## Bi6IrO12 (R-3)
HSE06 hybrid DFT results
calculated E_g^dir: 1.57 eV

## Sr5GeP2 (Pnma)
HSE06 hybrid DFT results
calculated E_g^dir: 0.75 eV
density ρ: 3.61 g/cm³

## BaGeO2 (Cmcm)
r2SCAN meta-GGA results
calculated E_g^dir: 0.79 eV

## ScPtTmO5 (Cm)
r2SCAN meta-GGA results
remark: 4f levels left out
calculated E_g^dir: 2.11 eV

## MoSbO4 (I41md)
r2SCAN+U results
calculated E_g^dir: 0.81 eV

## Be4Ba4Si19 (R3c)
r2SCAN meta-GGA results
calculated E_g^dir: 0.27 eV

## BaMnO2 (I-42d)
HSE06 hybrid DFT results
calculated E_g^dir: 3.52 eV

## Cu3O4 (P21/c)
r2SCAN+U results
calculated E_g^dir: 0.63 eV

## AuCa4Sb3 (C2/m)
r2SCAN meta-GGA results
calculated E_g^dir: 0.85 eV

## SnRuTeO7 (P21/c)
r2SCAN+rVV10 results
calculated E_g^dir: 0.85 eV

## KP3I4 (P21/c)
HSE06 hybrid DFT results
calculated E_g^dir: 2.52 eV
calculated band gap in the presence of spin-orbit coupling: 2.41 eV

## HfSe2 (R-3m), no spin
r2SCAN+rVV10 results
calculated E_g^dir: 1.74 eV
experimental value: HfSe2 (1T, P-3m1): smallest direct gap 2.02 eV (reflectivity)